DFT results

GaS [#160], +1.5% biaxial strain parallel to (0001)
functional: r2SCAN+D3(BJ)
cell volume per atom: 21.9 A^3/atom
experiment: unstrained GaS (P63/mmc): volume 21.57 Å³/atom (diffraction)

ZnCdMg2Se4 [#8]
functional: LDA
cell volume per atom: 24.9 A^3/atom

YLaKRbO4 [#10]
functional: CAM-B3LYP
cell volume per atom: 18.0 A^3/atom

Ge4S3Se [P4/mmm]
functional: PBEsol
cell volume per atom: 19.7 A^3/atom

NbAlO4 [#216]
functional: HSE06
cell volume per atom: 23.4 A^3/atom

NiRu3Sc2 [#166]
functional: PET-OMat-S (machine-learned potential)
cell volume per atom: 15.7 A^3/atom

HgF [#139]
functional: r2SCAN+rVV10
cell volume per atom: 17.8 A^3/atom
experiment: volume 18.25 Å³/atom (diffraction)

CsH2N [P1]
functional: PBEsol
cell volume per atom: 18.5 A^3/atom

MgRbAsCl6 [#149]
functional: PET-OMat-S (machine-learned potential)
cell volume per atom: 30.9 A^3/atom

Al3InN3As [#6]
functional: r²SCAN
cell volume per atom: 14.1 A^3/atom

In3BAs3Sb [#25]
functional: PBEsol
cell volume per atom: 25.1 A^3/atom

SrPtP2 [P2/m]
functional: optB88-vdW
cell volume per atom: 21.9 A^3/atom

ZnCd3Te4 [#38]
functional: LDA
cell volume per atom: 31.9 A^3/atom

ZnMgSe2 [#122]
functional: r²SCAN
cell volume per atom: 24.4 A^3/atom

AuCuPd2V6 [#38]
functional: SevenNet-0 (machine-learned potential)
cell volume per atom: 13.9 A^3/atom

AgCs2As [#63]
functional: SevenNet-0 (machine-learned potential)
cell volume per atom: 38.5 A^3/atom

MgGa2S4 [Cmcm]
functional: SevenNet-0 (machine-learned potential)
cell volume per atom: 18.1 A^3/atom
experiment: MgGa2S4 (C2/c): volume 20.81 Å³/atom (diffraction)

TlSbTeO6 [#149]
functional: PBEsol
cell volume per atom: 16.6 A^3/atom

Ba2N2Cl [#15]
functional: HISS
cell volume per atom: 23.4 A^3/atom

ZnHgSSe [#186]
functional: Stillinger-Weber (force field)
cell volume per atom: 24.0 A^3/atom

Bi2RbTlS4 [#5]
functional: PET-OMAD-S (machine-learned potential)
cell volume per atom: 29.7 A^3/atom

Ta2V3Mn [R-3m]
functional: SG4
cell volume per atom: 14.2 A^3/atom

Sn2CuBeAs4 [#121]
functional: MACE-MPA-0 (machine-learned potential)
cell volume per atom: 23.7 A^3/atom

TeSe2 [#5], -0.75% biaxial strain parallel to (010)
functional: LDA
remark: doubtful: it relaxed to a cell whose proportions differ from the given one's by over 8%
cell volume per atom: 25.2 A^3/atom